DFT results

Mg3Sc3Rh2 [P-62m]
functional: r2SCAN
unit cell dimension a: 7.553 Å
unit-cell edge length c: 3.202 Å
ρ: 4.342 g/cm^3
mean NN distance: 2.843 Å

ScAlN2 [P-4m2], at 3 GPa
functional: PBEsol
unit cell dimension a: 3.235 Å
unit-cell edge length c: 4.624 Å
ρ: 3.430 g/cm^3
mean NN distance: 1.956 Å
shortest Al–neighbor distance in the first coordination shell: 1.921 Å
distance from aluminum to the furthest atom in its first coordination sphere: 1.921 Å

Cu2Al3 [P-3m1]
functional: r2SCAN
unit cell dimension a: 4.098 Å
unit-cell edge length c: 4.990 Å
ρ: 4.759 g/cm^3
mean NN distance: 2.456 Å
measured: a = 4.106, c = 5.094 Å (τ3)

chalcopyrite AgInSe2
functional: HSE06
unit cell dimension a: 6.169 Å
unit-cell edge length c: 11.89 Å
ρ: 5.587 g/cm^3
mean NN distance: 2.622 Å
shortest Se–neighbor distance in the first coordination shell: 2.605 Å
distance from selenium to the furthest atom in its first coordination sphere: 2.675 Å
measured: a = 6.09, c = 11.69 Å (experiment), density 5.81 g/cm³ (chalcopyrite, X-ray)

BaB2HfO6 [R-3]
functional: r2SCAN
unit cell dimension a: 5.164 Å
unit-cell edge length c: 16.91 Å
ρ: 5.529 g/cm^3
mean NN distance: 1.584 Å

ordered Hf1.5Zr0.5Pd [P4mm]
functional: r2SCAN
unit cell dimension a: 3.280 Å
unit-cell edge length c: 10.86 Å
ρ: 11.94 g/cm^3
mean NN distance: 2.876 Å

K2YBiS4 [P2/m]
functional: HSE06
unit cell dimension a: 7.098 Å
b lattice parameter: 4.076 Å
unit-cell edge length c: 7.712 Å
ρ: 3.939 g/cm^3
mean NN distance: 2.885 Å
angle between the a and c axes of the conventional cell: 107.7 deg

NaNO3 [R32]
functional: HSE06
unit cell dimension a: 5.059 Å
unit-cell edge length c: 8.840 Å
ρ: 2.161 g/cm^3
mean NN distance: 1.486 Å
measured: NaNO3 (R-3c): density 2.257 g/cm³ (given as specific gravity)

Cu3Au-type MnPt3
functional: r2SCAN
unit cell dimension a: 3.909 Å
ρ: 17.79 g/cm^3
mean NN distance: 2.764 Å
measured: a = 3.89 Å (Cu3Au type, X-ray diffraction)

MgHfSiO5 [Cc], under an applied pressure of 8 GPa
functional: r2SCAN
unit cell dimension a: 6.776 Å
b lattice parameter: 8.216 Å
unit-cell edge length c: 7.153 Å
ρ: 5.638 g/cm^3
mean NN distance: 1.745 Å
shortest Mg–neighbor distance in the first coordination shell: 1.934 Å

NiAs-type NbS, uniaxially strained by -2% along [1-100]
functional: r2SCAN
unit cell dimension a: 3.255 Å
unit-cell edge length c: 6.663 Å
ρ: 6.696 g/cm^3
mean NN distance: 2.518 Å
shortest S–neighbor distance in the first coordination shell: 2.518 Å
distance from sulfur to the furthest atom in its first coordination sphere: 2.523 Å
measured: unstrained NbS (NiAs type, P63/mmc): a = 3.32, c = 6.46 Å

YHBrI [P63mc], uniaxially strained by +1% along [0001]
functional: HSE06+D3
unit cell dimension a: 3.897 Å
unit-cell edge length c: 15.24 Å
ρ: 4.915 g/cm^3
mean NN distance: 2.625 Å
shortest Y–neighbor distance in the first coordination shell: 2.250 Å
distance from yttrium to the furthest atom in its first coordination sphere: 2.250 Å

InBN2 [P-4m2], under an applied pressure of 1.5 GPa
functional: r2SCAN
unit cell dimension a: 2.926 Å
unit-cell edge length c: 4.653 Å
ρ: 6.404 g/cm^3
mean NN distance: 1.780 Å
shortest B–neighbor distance in the first coordination shell: 1.670 Å
distance from boron to the furthest atom in its first coordination sphere: 1.670 Å

L12 NiPt3 [Pm-3m]
functional: r2SCAN
unit cell dimension a: 3.852 Å
ρ: 18.70 g/cm^3
mean NN distance: 2.724 Å

YRhH6 [R-3m]
functional: r2SCAN
unit cell dimension a: 4.425 Å
unit-cell edge length c: 11.63 Å
ρ: 4.998 g/cm^3
mean NN distance: 1.730 Å

BaAs3 [C2/m], +0.8% biaxial strain in the (001) plane
functional: r2SCAN
unit cell dimension a: 10.30 Å
b lattice parameter: 7.902 Å
unit-cell edge length c: 6.072 Å
ρ: 5.308 g/cm^3
mean NN distance: 2.665 Å
shortest Ba–neighbor distance in the first coordination shell: 3.290 Å
measured: BaAs3 (C2/m): a = 10.162 Å (quoted crystal data, on the paper's own axes)

CdSn2I6 [C2/m], uniaxially strained by +0.5% along [100]
functional: r²SCAN+rVV10
unit cell dimension a: 16.11 Å
b lattice parameter: 4.379 Å
unit-cell edge length c: 10.35 Å
ρ: 5.210 g/cm^3
mean NN distance: 3.079 Å
shortest Cd–neighbor distance in the first coordination shell: 3.006 Å

Ni5SiAs [P4/mmm], uniaxially strained by -1% along [001]
functional: r2SCAN
unit cell dimension a: 3.599 Å
unit-cell edge length c: 6.246 Å
ρ: 8.139 g/cm^3
mean NN distance: 2.364 Å
shortest Ni–neighbor distance in the first coordination shell: 2.339 Å
distance from nickel to the furthest atom in its first coordination sphere: 2.545 Å

Ti2AlN [P63/mmc]
functional: r2SCAN
unit cell dimension a: 2.978 Å
unit-cell edge length c: 13.61 Å
ρ: 4.345 g/cm^3
mean NN distance: 2.263 Å
minimum distance from Al to any other atom: 2.821 Å
measured: a = 2.987 Å (powder, X-ray diffraction), density 4.31 g/cm³ (ceramic)

CaMn2As2 [P-3m1]
functional: r2SCAN
remark: not the ground state
unit cell dimension a: 4.285 Å
unit-cell edge length c: 7.069 Å
ρ: 4.428 g/cm^3
mean NN distance: 2.693 Å
measured: a = 4.238, c = 7.033 Å (trigonal CaAl2Si2-type, 300 K, hexagonal setting, powder XRD Rietveld)

CuSiO3 [Pmma], -1% biaxial strain in the (001) plane
functional: r²SCAN+D3(BJ)
remark: not the ground state
unit cell dimension a: 8.513 Å
b lattice parameter: 2.801 Å
unit-cell edge length c: 4.682 Å
ρ: 4.154 g/cm^3
mean NN distance: 1.681 Å
shortest O–neighbor distance in the first coordination shell: 1.615 Å
measured: CuSiO3 (orthorhombic, CuGeO3 type, Pmma): a = 8.774, b = 2.833, c = 4.636 Å (powder, standard setting, X-ray diffraction, on the paper's own axes)

Ta2W [I4/mmm]
functional: r2SCAN
unit cell dimension a: 3.247 Å
unit-cell edge length c: 9.837 Å
ρ: 17.47 g/cm^3
mean NN distance: 2.787 Å

Ba2Cu2In [Immm]
functional: PBEsol
unit cell dimension a: 4.608 Å
b lattice parameter: 5.902 Å
ρ: 6.440 g/cm^3

Ca2Ti2SnSiO10 [C2]
functional: HSE06
unit cell dimension a: 6.785 Å
b lattice parameter: 8.894 Å
unit-cell edge length c: 7.243 Å
ρ: 4.036 g/cm^3
mean NN distance: 1.868 Å
angle between the a and c axes of the conventional cell: 114.7 deg

BaSr3Ti4O12 [P4/mmm]
functional: r2SCAN
unit cell dimension a: 3.929 Å
unit-cell edge length c: 15.72 Å
ρ: 5.363 g/cm^3
mean NN distance: 2.119 Å

ordered GeS0.5Se1.5 [C2]
functional: r2SCAN
unit cell dimension a: 10.97 Å
b lattice parameter: 5.948 Å
unit-cell edge length c: 5.848 Å
ρ: 4.208 g/cm^3
mean NN distance: 2.303 Å
angle between the a and c axes of the conventional cell: 121.1 deg

Cs2SrPb2Se4 [C2/m], -0.5% biaxial strain in the (001) plane
functional: r2SCAN
unit cell dimension a: 18.99 Å
b lattice parameter: 4.336 Å
unit-cell edge length c: 9.101 Å
ρ: 5.421 g/cm^3
mean NN distance: 2.992 Å
shortest Cs–neighbor distance in the first coordination shell: 3.596 Å

NbRhSn [F-43m], -0.75% uniaxial strain along [111]
functional: r2SCAN
unit cell dimension a: 6.162 Å
ρ: 8.927 g/cm^3
mean NN distance: 2.654 Å
shortest Rh–neighbor distance in the first coordination shell: 2.650 Å
distance from rhodium to the furthest atom in its first coordination sphere: 2.675 Å
strain averaged over the two transverse directions: 0.235 %
measured: unstrained NbRhSn (AgAsMg type, F-43m): density 9.06 g/cm³ (powder, X-ray density); unstrained NbRhSn (MgAgAs type, F-43m): a = 6.132 Å

monoclinic NiWO4, biaxially strained by +0.75% in the (010) plane
functional: HSE06
remark: not the ground state
unit cell dimension a: 4.649 Å
b lattice parameter: 5.636 Å
unit-cell edge length c: 4.939 Å
ρ: 7.865 g/cm^3
mean NN distance: 1.873 Å
shortest Ni–neighbor distance in the first coordination shell: 2.068 Å
measured: NiWO4 (monoclinic wolframite, P2/c): a = 4.599, c = 4.907 Å (diffraction, on the paper's own axes)

CaIrSn [P4/nmm], at 1.5 GPa
functional: r2SCAN
unit cell dimension a: 4.400 Å
unit-cell edge length c: 7.025 Å
ρ: 8.571 g/cm^3
mean NN distance: 2.813 Å
shortest Sn–neighbor distance in the first coordination shell: 2.678 Å
distance from tin to the furthest atom in its first coordination sphere: 2.678 Å

ordered Cs1.5Rb0.5Te [P-4m2], biaxially strained by +0.75% in the (001) plane
functional: r2SCAN
unit cell dimension a: 6.320 Å
unit-cell edge length c: 8.807 Å
ρ: 3.490 g/cm^3
mean NN distance: 3.841 Å
shortest Rb–neighbor distance in the first coordination shell: 3.820 Å
distance from rubidium to the furthest atom in its first coordination sphere: 3.820 Å

ordered Si0.5Ge0.125Sn0.375 [Cmm2], biaxially strained by +4.5% in the (001) plane
functional: r2SCAN
unit cell dimension a: 8.615 Å
b lattice parameter: 8.726 Å
unit-cell edge length c: 5.714 Å
ρ: 4.184 g/cm^3
mean NN distance: 2.542 Å
shortest Si–neighbor distance in the first coordination shell: 2.484 Å